## MoTi2Nb2Ta [Cmmm]
MACE-MPA-0 (machine-learned potential) results
remark: without LO-TO splitting
maximum zone-center phonon frequency (no LO-TO splitting): 177 cm⁻¹

## Zn2CdBe2Se5 [R3m]
PBEsol results
low-frequency dielectric constant: 10

## BiPSe2I2 [Pm]
rVV10 results
mh* (harmonic average over directions): 0.855 m_e

## MoHfB2 [Amm2], on the lattice of TaMoB2
r2SCAN results
DOS near EF (about ±0.2 eV): 0.136 states/eV per atom
Drude ħω_p (rms average over x, y and z): 3.005 eV
direction-averaged ρλ: 31.79 10⁻¹⁶ Ω m²

## SnMoW [I4/mmm], -1% biaxial strain in the (001) plane
HSE06 results
DOS near EF (about ±0.2 eV): 0.214 states/eV per atom
strain energy Es: 4.828 meV/atom
average in-plane stress (σxx + σyy)/2 (tensile > 0): -3.836 GPa

## BiHgAs [P3m1]
rev-vdW-DF2 results
DOS near EF (about ±0.4 eV): 0.260 states/eV per atom

## RuNb2 [I4/mcm]
MACE-MPA-0 (machine-learned potential) results
average volume per atom: 17 A^3/atom

## Si7C [P-4m2], -0.5% biaxial strain in the (001) plane
GFN1-xTB (tight binding) results
average volume per atom: 19 A^3/atom

## ZnBeSi2P4 [I-4]
r2SCAN results
average electronic part of the relative permittivity: 9.128
mean long-wavelength refractive index: 3.021

## Mg2CaBa [C2/m]
TM results
average volume per atom: 35 A^3/atom

## CaO [P63/mmc]
PET-OMAD-S (machine-learned potential) results
G_VRH: 66.90 GPa
Young's modulus (Voigt–Reuss–Hill average): 167.0 GPa
second-order elastic constant C11: 212.4 GPa
second-order elastic constant C12: 75.07 GPa
second-order elastic constant C13: 23.55 GPa
second-order elastic constant C33: 329.6 GPa
observed: CaO (Fm-3m): shear modulus = 81 GPa, Young's modulus = 181 GPa (polycrystal, 273 K)

## spinel Al2CdO4, +1.5% shear strain between [110] and [001]
PBEsol results
remark: without LO-TO splitting
maximum zone-center phonon frequency (no LO-TO splitting): 760 cm⁻¹

## BiIrTe [P213]
HSE06 results
calculated Eg: 1.0 eV

## BaIr2BAs [I4mm]
PBEsol results
resistivity–mean free path product in the basal plane: 32.87 10⁻¹⁶ Ω m²
ρ0λ along c: 27.40 10⁻¹⁶ Ω m²
Poisson's ratio νH in the Hill approximation: 0.245
isotropic aggregate VP: 4.158 km s⁻¹
polycrystalline transverse sound velocity: 2.415 km s⁻¹
θD from the mean sound velocity: 300.1 K

## AlAg2Lu3 [P-3m1]
GAM results
calculated Eg: 0.0 eV

## Pt2CuAl [P4/mmm]
r2SCAN results
lowest zone-center optical phonon frequency (negative if imaginary): 96.59 cm⁻¹

## Hg7Se6Te [R3m]
MACE-MPA-0 (machine-learned potential) results
second-order elastic constant C44: 11.97 GPa
Poisson's ratio νH in the Hill approximation: 0.344
isotropic aggregate VP: 2.783 km s⁻¹
polycrystalline transverse sound velocity: 1.356 km s⁻¹
θD from the mean sound velocity: 142.9 K

## Cs6OPo2 [P-3m1]
PBEsol results
lowest zone-center optical phonon frequency (negative if imaginary): 23.18 cm⁻¹
average electronic part of the relative permittivity: 4.969
mean long-wavelength refractive index: 2.229

## SnCu2La2 [Cmmm]
r2SCAN results
DOS near EF (about ±0.2 eV): 0.744 states/eV per atom
G_VRH: 22.30 GPa
Young's modulus (Voigt–Reuss–Hill average): 59.88 GPa
Poisson's ratio νH in the Hill approximation: 0.343
isotropic aggregate VP: 3.608 km s⁻¹
polycrystalline transverse sound velocity: 1.764 km s⁻¹

## Mo2TiWS8 [P-6m2]
HSEsol+SOC results
calculated Eg: 0.0 eV

## GaCu2Ti [P4/mmm]
LDA results
isotropic aggregate VP: 5.348 km s⁻¹
polycrystalline transverse sound velocity: 2.539 km s⁻¹
θD from the mean sound velocity: 361.3 K

## Zn2Au2YCa [C2/m]
PBEsol results
average volume per atom: 21 A^3/atom

## NbWO4 [Cmmm]
r2SCAN results
theoretical density: 8.275 g/cc
nearest-neighbor distance averaged over all atoms: 1.989 Å
cell parameter a: 6.996 Å
b-axis length: 7.054 Å
c: 2.771 Å
mean distance between the niobium site and the 6 closest atoms: 2.065 Å

## InLa3O [P4/mmm]
MACE-MPA-0 (machine-learned potential) results
remark: without LO-TO splitting
maximum zone-center phonon frequency (no LO-TO splitting): 283 cm⁻¹

## ZnBeSe2 [I-42d]
r²SCAN+D4 results
low-frequency dielectric constant: 9

## GeS2 [P3121], +1.5% biaxial strain in the (0001) plane, other dimensions held
PBEsol+SOC results
calculated Eg: 1.9 eV
observed: unstrained GeS2 (amorphous): optical gap = 3.07 eV

## AlGa2N2As [P3m1]
PBEsol results
lowest zone-center optical phonon frequency (negative if imaginary): 39.25 cm⁻¹

## Zn3CdSeTe3 [Amm2], -0.5% biaxial strain in the (010) plane
r2SCAN results
distance from Cd to its farthest first-shell neighbor: 2.804 Å
strain along the (010) plane normal: 0.393 %

## Nb2C [P-3m1]
r2SCAN results
DOS near EF (about ±0.2 eV): 0.327 states/eV per atom

## Ca4TeSeF4 [Cmmm]
r²SCAN+D3(BJ) results
ΔHf: -3.4 eV/atom

## Hf2ZrNbN4 [P-6m2]
HSE06 results
ΔHf: -1.6 eV/atom

## AlPSiSe [P3m1]
rev-vdW-DF2 results
bulk modulus K: 34 GPa